Calculated properties

At the r2SCAN+D4 level, O6RbScSe2 (P63mc) shows a calculated E_g^dir of 4.70 eV. Measurements on it find an optical gap of 4.9 eV (298 K, UV-vis diffuse reflectance).
At the PBE+D3 level, Fe7C3 (Pnma) shows a polycrystalline shear modulus G of 104 GPa, an isotropic Young's modulus of 277 GPa, a ν_iso of 0.325, a C11 of 386 GPa, a C12 of 183 GPa and a C13 of 190 GPa.